DFT results

DFT-r2SCAN run on Sr₂Y₂AgAuSe₆ [Amm2, orthorhombic] finished: volume = 25.7 Å³ per atom
HSE06+D3(BJ) run on Hf₂SiAsTe₂ [P4̄m2, tetragonal] finished: volume = 21.1 Å³ per atom
rMS-RPBEl run on PdNi₂Al [P4/mmm, tetragonal] finished: volume = 12.2 Å³ per atom
DFT-r2SCAN run on YPtAs [P63mc] finished: volume = 20.2 Å³ per atom
DFT-HSE06 run on LaYO2 [R-3m] finished: volume = 20.8 Å³ per atom
DFT (LDA) run on HfSi₃C₄ [P4̄m2, tetragonal] finished: volume = 11.4 Å³ per atom
PET-OMAD-S (machine-learned potential) run on CdO [Fm-3m] finished: volume = 13.0 Å³ per atom; vs experiment: volume 12.94 Å³/atom (diffraction)
rVV10 run on PtSSe [C2/m, monoclinic], biaxially strained by -1.2% in the (100) plane finished: volume = 21.8 Å³ per atom
DFT-r2SCAN run on Ti3Mn2Fe [P4/mmm], -3% biaxial strain in the (001) plane (remark: doubtful) finished: volume = 12.9 Å³ per atom
DFT-r2SCAN run on wurtzite ZnO [P63mc], -2.25% biaxial strain in the (10-10) plane finished: volume = 11.6 Å³ per atom; vs experiment: unstrained ZnO (P63mc): volume 11.90 Å³/atom (298 K, diffraction)
DFT-PBEsol run on Ga₃NPSb [P1, triclinic] finished: volume = 18.9 Å³ per atom
DFT-HSE06 run on KB₃S₅ [P1, triclinic], -2.4% uniaxial deformation along [010] finished: volume = 21.1 Å³ per atom
DFT-HSE06 run on Ba2Nb2O7 [C2/m], at 8 GPa finished: volume = 15.4 Å³ per atom
optB88-vdW run on TaNbCN [R3m, rhombohedral] finished: volume = 11.1 Å³ per atom
DFT-HSE06 run on ScHfIrRh [F4̄3m, cubic] finished: volume = 17.0 Å³ per atom
DFT-PBEsol run on CsHg2GaSe4 [I222] finished: volume = 31.4 Å³ per atom
DFT-PBEsol run on Al₃P₂As [I4̄m2, tetragonal] finished: volume = 21.2 Å³ per atom
DFT-PBEsol run on NaGaAs [C2/m], -2% biaxial strain in the (001) plane finished: volume = 22.6 Å³ per atom
GFN1-xTB (tight binding) run on Ga₄NP₂As [Pm, monoclinic] finished: volume = 20.3 Å³ per atom
DFT-HSE06 run on ordered BaAl₀.₅Ga₁.₅O₄ [P1, triclinic] finished: volume = 15.7 Å³ per atom
DFT-r2SCAN run on half-Heusler NbIrGe [F-43m], -3% uniaxial strain along [111] finished: volume = 17.7 Å³ per atom; vs experiment: unstrained NbIrGe (Pnma): volume 15.52 Å³/atom (diffraction)
DFT-r2SCAN run on Hf₂MoN₃ [Immm, orthorhombic] finished: volume = 11.2 Å³ per atom
AM05 run on pyrite-type SiO₂ [Pa3̄, cubic], external pressure of 6 GPa finished: volume = 7.2 Å³ per atom; vs experiment: SiO2 (P3221) at ambient pressure: volume 12.55 Å³/atom (diffraction)
DFT-r2SCAN run on RbKN₂F [C2/m, monoclinic] finished: volume = 19.9 Å³ per atom
PET-OMat-S (machine-learned potential) run on Al₃P₂Sb [I4̄m2, tetragonal] finished: volume = 23.7 Å³ per atom
DFT-r2SCAN run on CsRbAuCl [F4̄3m, cubic] finished: volume = 35.5 Å³ per atom
r²SCAN+D3(BJ) run on ordered SnS₁.₅Te₀.₅ [P3̄m1, trigonal] finished: volume = 25.7 Å³ per atom
Stillinger-Weber (force field) run on ordered Cd₀.₁₂₅Zn₀.₈₇₅S₀.₅Se₀.₅ [P3m1, trigonal] finished: volume = 21.9 Å³ per atom
rVV10 run on HfZrTiS₆ [P3m1, trigonal] finished: volume = 21.8 Å³ per atom
DFT-r2SCAN run on ScRuCo₂C [P4/mmm, tetragonal] finished: volume = 11.8 Å³ per atom
DFT-PBEsol run on BaHOCl [P63mc] finished: volume = 21.2 Å³ per atom
MACE-MPA-0 (machine-learned potential) run on AuPd [I4₁/amd, tetragonal] finished: volume = 16.7 Å³ per atom